DFT results

When InAl5P2As4 (P3m1) (at 1 GPa) is calculated with MS1, the directionally averaged hole effective mass (harmonic mean) is 0.292 m_e.

When MgRuGa (Cmcm) is calculated with PET-OMat-S (machine-learned potential), the G_VRH is 50.17 GPa, the VRH Young's modulus is 121.1 GPa, the ν_H is 0.207, the isotropic aggregate V_P is 4.517 km s⁻¹, the polycrystalline transverse sound velocity is 2.745 km s⁻¹ and the Debye temperature from elastic constants is 356.7 K.

When trigonal Fe6BN2 (P-31m) (at 15 gigapascals) is calculated with SOGGA, the cell volume per atom is 8.7 A^3/atom.

We ran r²SCAN on tetragonal Co2CuIn (P4/mmm) and found that its cell volume per atom is 13.6 A^3/atom.

When CdGa4Sb4S (R3m) (+1.6% uniaxial strain along [11-20]) is calculated with r²SCAN, the ΔE vs. the undeformed cell is 1.738 meV atom⁻¹ and the axial stress under uniaxial loading (tensile positive) is 1.293 GPa.

When akimotoite (MgSiO3) is calculated with r²SCAN, the median optical transition energy E_med is 14.33 eV.

When HfV2Se6 (C2/m) is calculated with HSE06, the maximum atom-resolved spin moment is 1.642 μB.

When trigonal MoW2Se3Te3 (P3m1) is calculated with r²SCAN, the density of electronic states g(E) within roughly 0.2 eV on either side of the Fermi level is 0.338 states/eV per atom.

When orthorhombic MgZn3Se3Te (Amm2) is calculated with PET-OMat-S (machine-learned potential), the enthalpy of formation is -0.78 eV atom⁻¹.

When monoclinic La2V2C3 (C2/m) (using the La2Cr2C3 cell parameters) is calculated with r²SCAN, the density of electronic states g(E) within roughly 0.2 eV on either side of the Fermi level is 0.514 states/eV per atom.

When tetragonal W3In (P4/mmm) is calculated with PBEsol, the elastic modulus C33 is 259.5 GPa, the elastic modulus C44 is 126.1 GPa, the ν_H is 0.320, the isotropic aggregate V_P is 4.431 km s⁻¹, the polycrystalline transverse sound velocity is 2.281 km s⁻¹ and the Debye temperature from elastic constants is 296.7 K.

When triclinic Al3InP4S12Se4 (P1) (using the Al3GaP4S12Se4 cell parameters) is calculated with PBEsol, the calculated electronic band gap is 1.71 eV.

We ran mBEEF on tetragonal LiAgCrO4 (I-4) and found that its average electron effective mass is 2.10 m_e.

We ran PBEsol on MnPd4Cu3Ni (Fmm2) (at 2 GPa) and found that its calculated electronic band gap is 0.00 eV.

When monoclinic Ta8Nb2Pt (C2/m) is calculated with PET-OMat-S (machine-learned potential), the softest optical mode frequency at q = 0 (negative if unstable) is 80.26 1/cm.

When Fe2NiZnC (P4/mmm) (spins up-up-down) is calculated with rMS-RPBEl, the density of electronic states g(E) within roughly 0.4 eV on either side of the Fermi level is 0.640 states/eV per atom, the spin polarisation near the Fermi level is -23.23 % and the maximum atom-resolved spin moment is 2.179 μB.

When trigonal CoCu (P-3m1) (at 5 gigapascals) is calculated with PET-OMat-S (machine-learned potential), the cell volume per atom is 11.0 A^3/atom.

We ran PBEsol on Fe2CoNi (P4/mmm) (-3% biaxial strain in the (110) plane) and found that its density of electronic states g(E) within roughly 0.2 eV on either side of the Fermi level is 1.091 states/eV per atom, its Fermi velocity averaged over the Fermi surface is 2.494 10⁵ m/s, its spin polarisation near the Fermi level is -73.13 %, its maximum atom-resolved spin moment is 2.608 μB and its direction-averaged in-plane stress σ_ip (positive for tension) is -15.02 GPa.

We ran r²SCAN on Ag2HgSiSe2Te2 (Pm) and found that its cell volume per atom is 28.5 A^3/atom.

We ran LDA on hexagonal YHCl2 (P6_3/mmc) and found that its average electron effective mass is 0.70 m_e.

When trigonal GaAl3AsSb3 (P3m1) ((10-10) biaxial strain, ε = -1%) is calculated with LDA, the calculated electronic band gap is 0.00 eV.

We ran rev-vdW-DF2 on trigonal Se (P3_121) and found that its cell volume per atom is 25.2 A^3/atom. Experimentally, it has a volume of 26.10 Å³/atom (diffraction).

We ran optB88-vdW on orthorhombic CBrF3 (Cmc2_1) (using the CClF3 cell parameters) and found that its calculated E_g^dir is 4.604 eV.

We ran r²SCAN on orthorhombic HfCuGa (Pnma) (using the HfCuSi cell parameters) and found that its nearest-neighbor distance averaged over all atoms is 2.481 Å and its mean bond length between the Ga site and its 9 nearest neighbours is 2.606 Å.

When hexagonal Hf3Zr3CoBi2 (P-62m) is calculated with SevenNet-l3i5 (machine-learned potential), the cell volume per atom is 22.0 A^3/atom.

We ran PBEsol on ScMn3Cu12 (P4/mmm) (remark: not the ground state) and found that its magnetic moment is 0.76 Bohr magnetons per atom.

When tetragonal Ag2Cu2O3 (I4_1/amd) (at 3 gigapascals) is calculated with r²SCAN (remark: doubtful), the density of electronic states g(E) within roughly 0.4 eV on either side of the Fermi level is 0.135 states/eV per atom and the maximum atom-resolved spin moment is 0.607 μB.

When monoclinic Ru4Co2NiAl7 (C2/m) is calculated with r²SCAN, the density of electronic states g(E) within roughly 0.4 eV on either side of the Fermi level is 0.364 states/eV per atom.

We ran CHGNet 0.3.0 (machine-learned potential) on cubic ReAl (Pm-3m) and found that its cell volume per atom is 14.3 A^3/atom.

When trigonal TiNbInC (P-3m1) is calculated with r²SCAN+SOC, the density of electronic states g(E) within roughly 0.2 eV on either side of the Fermi level is 0.319 states/eV per atom.

We ran r²SCAN on monoclinic PbGe7SeTe7 (Cm) (-3% strain applied along the [100] axis) (remark: doubtful: the cell's symmetry or starting geometry may have kept it from a lower structure) and found that its cell volume per atom is 29.0 A^3/atom.

We ran rev-vdW-DF2 on hexagonal AlS (P6_3/mmc) and found that its cell volume per atom is 21.8 A^3/atom.